Q: What does DFT-HSE06 give for Mg6ZrO8 (space group Fm-3m)?
A: The computed least direct gap is 6.27 eV.

Q: What does DFT-r2SCAN give for the gallium arsenate (001) surface (space group P-42_1m)?
A: The surface energy is 1.04 J/m².

Task: estimate the DFT-r2SCAN result for ordered Sn0.75Ge0.25O2 (space group P2/m).
Answer: volume 11.4 Å³ per atom

Experiment gives ThP2O7 (α, cubic, Pa-3) a density of 4.06 g/cm³ (powder).
Task: estimate the DFT-r2SCAN result for ThP2O7 (space group P-1).
Answer: density 3.91 g/cm³, energy above competing phases 12 meV/atom and cohesive energy 6.23 eV/atom

Q: What does DFT-r2SCAN give for W2Si (space group P4_2/mnm)?
A: The density is 15.13 g/cm³, the energy above competing phases is 174 meV/atom, the cohesive energy is 6.85 eV/atom and the states at Fermi level is 0.40 per eV per atom.

Q: What does DFT-r2SCAN give for Ni4PtB3 (space group I4/mcm)?
A: The density is 10.35 g/cm³, the energy above competing phases is 182 meV/atom, the cohesive energy is 5.47 eV/atom and the states at Fermi level is 0.57 per eV per atom.

Q: What does DFT-r2SCAN give for Th3ZrNi4 (space group Pmm2)?
A: The formation energy is -0.38 eV per atom.

Measurements on Ca5(PO4)3F (P63/m) find a volume of 12.52 Å³/atom (diffraction).
Task: estimate the DFT-r2SCAN result for Ca5(PO4)3F (space group P63/m).
Answer: volume 12.4 Å³ per atom

Task: estimate the the study of doping limits (r²SCAN+rVV10, against HSE06's band edges) result for ordered GaTe0.5Se0.5 (space group R3m).
Answer: p-type doping limit above the valence-band top -0.89 eV

Q: What does DFT-PBEsol give for TiTaAl2 (space group I4/mmm)?
A: The computed band gap is 0.00 eV.

Q: What does DFT-r2SCAN give for the Li3AlSb2 (111) surface (space group I-42d)?
A: The surface energy is 0.50 J/m².

Task: estimate the DFT-r2SCAN result for Ce3Y5O13 (space group R-3) (remark: the magnetic order is undecided).
Answer: largest atomic moment 0.33 μB, magnetisation 0.04 T and lead of parallel spins over the best other order 0.0 meV per magnetic atom

Task: estimate the DFT-r2SCAN result for ordered Cs0.5Rb0.5TeOF5 (space group P1).
Answer: density 4.14 g/cm³, energy above competing phases 2 meV/atom and cohesive energy 3.54 eV/atom

Task: estimate the DFT-r2SCAN result for Pt4Cu3Au12 (space group P63/m).
Answer: formation energy 0.02 eV per atom

Task: estimate the DFT-r2SCAN result for the (11-21) surface of Zr6CO2 (space group P-31m).
Answer: surface energy 1.66 J/m²

Q: What does DFT-r2SCAN give for Ti3MoN5 (space group Cm)?
A: The net magnetic moment is 0.00 μB per atom.